Simulation summary

CoNaF4 in Cmmm was studied in LDA, where its largest spin moment on one atom equals 3.117 μB.
Within r²SCAN, a N-on-O substitution (NO) in copper indium oxide (CuInO2) in P63/mmc (doped with 25% nitrogen) is found to have a largest spin moment on one atom of 0.250 μB.
Within HSE, VPbO3 in P4mm is found to have a largest spin moment on one atom of 0.718 μB.
A neutral Hf vacancy defect (VHf) (6-fold site) in Hf3Zr3N8 in Imm2 (28 atoms/cell) was studied in r²SCAN, where its largest spin moment on one atom equals 0.461 μB.
vanadium tetrafluoride (VF4) in P21/c was studied in r2SCAN+D3(BJ), where its largest spin moment on one atom equals 1.009 μB.
Measurements on FeCu2GeS4 (I-42m) find an ordered moment of 3.5 μB (for Fe, 4.2 K, powder neutron diffraction). Within rSCAN, FeCu2GeS4 in Fmm2 is found to have a largest spin moment on one atom of 3.307 μB.
Within GGA-PBE, SrCa3Sc2Ru2O12 in R3 (remark: doubtful) is found to have a largest spin moment on one atom of 1.961 μB and an energy of mixing from Sr2ScRuO6 and Ca2ScRuO6 in the R-3 structure of 4.449 meV/atom.
Within r²SCAN, the (101) face of protactinium tetrabromide (PaBr4) in I41/amd (slab thickness = 5.9 Å) is found to have a largest spin moment on one atom of 0.924 μB.
Within GGA-PBE, Ni6GeAl in P4/mmm is found to have a largest spin moment on one atom of 0.191 μB.
The (110) surface of VNbO4 in I41md (7.0 Å film) was studied in r²SCAN, where its largest spin moment on one atom equals 1.469 μB.
A (100)-cut slab of AlVLi2O4 (with a thickness of about 10 Å, orientation given in the ordered crystal's own axes) was studied in r²SCAN, where its largest spin moment on one atom equals 1.452 μB.
Within r²SCAN, the (001) face of NbNiO4 in P2/c (slab thickness = 9.9 Å) is found to have a largest spin moment on one atom of 0.856 μB.
Within LDA, a two-dimensional (2D) nanosheet of rhombohedral chromium trichloride (2-layer stack) is found to have a largest spin moment on one atom of 2.635 μB and a hole mass (harmonic mean over directions) of 2.707 m_e.
The (100) face of TiBrCl in P4/nmm (slab thickness = 9.2 Å) was studied in GGA-PBEsol, where its largest spin moment on one atom equals 1.659 μB.
A (001) film of Co3Se4 (about 11 Å thick) was studied in r²SCAN (remark: doubtful), where its largest spin moment on one atom equals 1.334 μB.
Within rSCAN, a two-dimensional (2D) nanosheet of Cr2Si2TeS5 (remark: not the ground state) is found to have a largest spin moment on one atom of 3.107 μB.
A two-dimensional (2D) nanosheet of Ni2FeBr6 in C2/m (1-layer-thick film) was studied in GGA-PBEsol, where its largest spin moment on one atom equals 3.537 μB.
Within LDA+U, CuMgO3 in R-3 is found to have a largest spin moment on one atom of 0.526 μB.
Within rVV10, a two-dimensional (2D) nanosheet of GeCr2SiSe6 in R3 (2-layer stack) is found to have a largest spin moment on one atom of 2.842 μB.
Within HSE, PaS2 in Fm-3m is found to have a largest spin moment on one atom of 0.775 μB.
Within r²SCAN, a neutral Zr vacancy defect (VZr) in Ti3ZrO8 in Cmmm (48 atoms/cell) is found to have a largest spin moment on one atom of 0.404 μB.
The (110) surface of L10 NiFe in P4/mmm (5.3 Å film) was studied in GGA-PBE, where its largest spin moment on one atom equals 2.971 μB.
Within rVV10+U, Ca2ZnCoSi4O12 in C2 is found to have a largest spin moment on one atom of 2.754 μB.
In the lab, Zn2EuAs2 (P-3m1) shows an ordered moment of 7.33 μB (single crystal, for Eu, 4 K, single-crystal neutron diffraction). Within PBE+D3(BJ)+U, Zn2EuAs2 in P-3m1 is found to have a largest spin moment on one atom of 6.719 μB.
A vanadium-on-Ti substitution in PtTi2Ba4O10 in Cmce (1 in every 4 substituted) was studied in GGA-PBE (remark: doubtful), where its largest spin moment on one atom equals 0.624 μB.
CoZn4O5 in Immm was studied in LAK, where its largest spin moment on one atom equals 2.684 μB.
Neutral Bi on the Se site (BiSe) (next to 3 Bi) in a sheet of BiSbSe3 (supercell of 35 atoms at an in-plane biaxial strain of +1.5%) was studied in HSE, where its largest spin moment on one atom equals 0.232 μB.
Within GGA-PBEsol, Co3LiO6 in C2/m is found to have a largest spin moment on one atom of 0.545 μB.
A neutral Sb vacancy defect (VSb) (site 2 of 3) in Al6PAs2Sb3 in P3m1 (48 atoms/cell) was studied in r²SCAN, where its largest spin moment on one atom equals 0.122 μB.
A neutral N vacancy defect (VN) (site 1 of 4) in SiGe3N4O2 in P1 (30 atoms/cell) was studied in r²SCAN, where its largest spin moment on one atom equals 0.274 μB.
As measured, Mn3O4 (I41/amd) has an ordered moment of 3.05 μB (hausmannite, for Mn, 29 K, octahedral B site). Within GGA-PBEsol, trimanganese tetroxide (Mn3O4) in I41/amd is found to have a largest spin moment on one atom of 4.029 μB.
Within LDA, a two-dimensional (2D) nanosheet of NiMnCl2I2 in Cm (1-layer-thick film) is found to have a largest spin moment on one atom of 4.425 μB.